Calculated properties

| formula | symmetry | system | theory | remark | calculated band gap [eV] | experiment |
|---|---|---|---|---|---|---|
| Cu2GaScTe4 | I-4, tetragonal | lattice parameters set to Cu2GaAlTe4 values | DFT (PBEsol) | - | 0.69 | - |
| Rb3ClI2 | P-3m1 | - | AM05 | - | 3.85 | - |
| CaMg3Se4 | Cm, monoclinic | - | GW (G₀W₀@r2SCAN) | - | 4.28 | - |
| AgZnAlSe3 | P1, triclinic | - | HSE12s | - | 1.78 | - |
| Al2Se5 | I4/m | - | hybrid DFT (HSE06) | - | 2.38 | - |
| AlB2-type zirconium boride | P6/mmm, hexagonal | applied [0001]–[1-100] shear of +4.5% | HISS | - | 0.00 | - |
| Sn2SeS3 | R-3m, rhombohedral | biaxially strained by -1.2% in the (0001) plane | DD-r2SCANH | - | 1.89 | - |
| Ga2BN2P | Imm2 | - | hybrid DFT (HSE06) | - | 2.19 | - |
| Hf3Rh | Fm-3m | on the lattice of Nb3Rh | hybrid DFT (HSE06) | - | 0.00 | - |
| CoAl4 | I4/mmm, tetragonal | applied [110]–[001] shear of +3.38% | MS-B86bl | - | 0.00 | - |
| CdAlSbSe | R3m, rhombohedral | biaxially strained by -2% in the (0001) plane | GW (G₀W₀@HSE06) | - | 1.53 | - |
| Ba2Sc2AsP | Imma, orthorhombic | - | HSE03 | - | 0.00 | - |
| FrRbKNaOBr2 | Imm2 | - | rMS-RPBEl | - | 1.83 | - |
| LiAlS2 | P63/mmc | - | PBE0 | - | 3.58 | - |
| Ba3CaFe2O9 | P-3m1, trigonal | - | PBEsol+DMFT | not the ground state | 1.57 | - |
| Al5Bi3Se3 | Pmm2, orthorhombic | - | HSE12s+SOC | - | 0.36 | - |
| Au2Ga2SeTe3 | C2, monoclinic | - | hybrid DFT (HSE06) | - | 0.24 | - |
| Zn2STe | P3m1 | +3% uniaxial strain along [0001] | DFT (r2SCAN) | - | 0.60 | unstrained ZnS0.5Te0.5 (alloy): band gap 2.36 eV |
| Al5P2AsN2 | I-4m2, tetragonal | - | HISS | - | 2.14 | - |
| SrO2 (strontium dioxide) | Cmcm, orthorhombic | - | DFT (r2SCAN) | - | 3.01 | - |
| V2Pd | Fmmm, orthorhombic | - | SCAN+rVV10 | - | 0.00 | - |
| scheelite-type calcium molybdenum oxide | I41/a, tetragonal | - | DD-RSH-CAM | - | 6.47 | band gap 4.76 eV (single crystal, optical absorption edge) |
| Rb2TeO3 (rubidium tellurite) | P321, trigonal | biaxially strained by +0.75% in the (0001) plane | DFT (PBEsol) | - | 3.45 | - |
| ZrTaRh2 | P4/mmm | - | DFT (r2SCAN) | - | 0.00 | - |